Simulation summary

Calculations on pyrite iron disulphide [No. 205] with RPBE yield a bulk modulus B0 of 143 GPa. Experimentally, it has a bulk modulus of 143 GPa (pyrite, from measured single-crystal elastic constants).

With HSE06 hybrid DFT, we obtain for CrAs (chromium monoarsenide) [No. 62] a bulk modulus B0 of 101 GPa.

Calculations on pyrite-type NiS2 [Pa-3] with r²SCAN0 yield a bulk modulus B0 of 92 GPa. Measurements on it find a bulk modulus of 109 GPa (vaesite, linear P-V fit to 4 GPa, static compression).

Calculations on sperrylite (platinum diarsenide) with r²SCAN+D3 yield a bulk modulus B0 of 160 GPa. When PtAs2 (Pa-3) is measured, the bulk modulus is 224 GPa (cubic pyrite, powder, synchrotron X-ray diffraction in diamond anvil cell).